At the HSE level, LaO(O₂) [Cmcm, no. 63] shows a calculated band gap of 1.90 eV.
At the HSE level, the scandium zirconium fluoride ScZrF₆ [Fm3̄m, no. 225] shows a calculated band gap of 0.70 eV.
According to HSE, the barium platinum iridium oxide Ba₂PtIrO₆ [C2/m, no. 12] has a calculated band gap of 1.07 eV.
At the GW (G₀W₀@r2SCAN) level, Lu2Hf2O7 [C2/m] shows a calculated band gap of 6.43 eV.
At the GW (G₀W₀@r2SCAN) level, the copper indium zirconium sulfide CuInZrS₃ [Cmcm, no. 63] shows a calculated band gap of 1.35 eV.
At the r2SCAN+rVV10 level, Y₄ZnPTe₂ [P2/m, no. 10] shows a calculated band gap of 0.00 eV.
At the GW (G₀W₀@r2SCAN) level, NaLa(CO₃)₂ [Pmc2₁, no. 26] shows a calculated band gap of 7.98 eV.
At the r2SCAN+rVV10 level, the Ba-Pt-Cu-Zn compound Ba₄PtCuZn₂ [Amm2, no. 38] shows a calculated band gap of 0.00 eV.
At the HSE level, the thallium copper fluoride TlCu₂F₈ [I422, no. 97] shows a calculated band gap of 0.32 eV.
According to G₀W₀@r2SCAN, RbAg₂SbS₄ [P3₂21, no. 154] (after r2SCAN+rVV10 structural relaxation) has a calculated band gap of 2.10 eV.
According to HSE, Cu₃GeF₈ [C222, no. 21] has a calculated band gap of 0.19 eV.
According to r2SCAN+rVV10, zirconium trichloride [P6₃/mcm, no. 193] has a calculated band gap of 0.18 eV.
According to HSE, the copper manganese oxide CuMn₂O₆ [P3̄1m, no. 162] has a calculated band gap of 0.44 eV.
At the G₀W₀@r2SCAN, plus r2SCAN's shift by spin-orbit coupling level, hexagonal La2O2S [P-3m1] (on the r2SCAN structure) shows a calculated band gap of 4.54 eV.
At the HSE level, the calcium bismuth oxide Ca₃BiO₆ [R3̄, no. 148] shows a calculated band gap of 0.17 eV.
According to HSE, Na₃Pu₂SbSe₆ [C2/m, no. 12] has a calculated band gap of 2.31 eV.
At the MS2 level, indium(III) telluride [Imm2, no. 44] shows a calculated band gap of 0.52 eV. Experiment gives In2Te3 (F-43m) a band gap of 1.0 eV (298 K).
At the GW (G₀W₀@r2SCAN) level, Ag₂CdSnSe₂S₂ [Fmm2, no. 42] shows a calculated band gap of 0.97 eV.
According to G₀W₀@r2SCAN, plus r2SCAN's shift by spin-orbit coupling, Sr₃Cu₂Sc₂O₅S₂ [I4/mmm, no. 139] (based on the r2SCAN crystal structure) has a calculated band gap of 3.31 eV. In the lab, Sr3Cu2Sc2O5S2 (I4/mmm) shows a band gap of 3.14 eV (undoped).
According to r2SCAN+rVV10, the lanthanum aluminum telluride La₂AlTe [Cmcm, no. 63] has a calculated band gap of 0.00 eV.
At the G₀W₀@r2SCAN, plus r2SCAN's shift by spin-orbit coupling level, half-Heusler yttrium platinum antimonide (based on the r2SCAN crystal structure) shows a calculated band gap of 0.35 eV. Experiment gives it a band gap of 0.16 eV (high-temperature resistivity).
At the GW (G₀W₀@r2SCAN) level, LaBiCu₂O₂S₂ [P4mm, no. 99] shows a calculated band gap of 1.41 eV.
According to HSE, the silver chromium oxide AgCr₃O₉ [C222₁, no. 20] has a calculated band gap of 0.91 eV.
According to HSE, a random alloy of Pb0.756Sn0.244Se [Fm-3m] has a calculated band gap of 0.41 eV.
According to r²SCAN, the lanthanum iridium antimonide La₄Ir₂Sb [Cmcm, no. 63] has a calculated band gap of 0.00 eV.
At the HSE level, a random substitutional alloy of Ba₁.₈₇₅Sr₁.₁₂₅GeO [Pnma, no. 62] shows a calculated band gap of 0.61 eV.
According to HSE, the nickel titanium sulfide Ni₃TiS₄ [P4̄3m, no. 215] has a calculated band gap of 1.10 eV.
At the HSE level, a random alloy of CdSnAs1.5P0.5 [I-42d] shows a calculated band gap of 0.49 eV.
According to HSE, SrZrRuO6 [P-31c] has a calculated band gap of 1.05 eV.
At the GW (G₀W₀@r2SCAN) level, half-Heusler YNiBi [F-43m] shows a calculated band gap of 0.47 eV.
According to HSE, the strontium nickel ruthenium oxide Sr₂NiRuO₆ [Fm3̄m, no. 225] has a calculated band gap of 0.67 eV.
According to r²SCAN, the gadolinium niobium oxide GdNb₂O₆ [P1̄, no. 2] has a calculated band gap of 0.37 eV.